compound	symmetry	system	method	computed direct band gap [eV]	experiment
MgCdZn$_4$O$_6$	No. 10	(001) biaxial strain, ε = -1.6%	HSE06@PBE	2.791	-
Mg$_2$ZnO$_3$	No. 164	(0001) biaxial strain, ε = -1.6%	HSE06@PBE	5.215	-
LuScSi$_2$O$_7$	No. 5	under +5.4% shear between [010] and [001]	HSEsol	6.601	-
high quartz (SiO$_2$)	-	-	GW (G0W0@PBE)	8.928	SiO2 (P42/mnm): optical gap 8.75 eV (single crystal, 290 K, optical absorption threshold)
Ge$_2$SSe	-	2D sheet	DFT (PBE)	1.106	-
Ba$_2$ZrTiO$_6$	No. 225	-1.5% uniaxial deformation along [111]	GW (G0W0@PBE)	3.677	-
Li$_2$Co$_3$NbO$_8$	No. 166	-	DFT (PBEsol)	0.722	-
BaSrHfTiO6	F-43m	-	hybrid DFT (HSE06)	3.957	-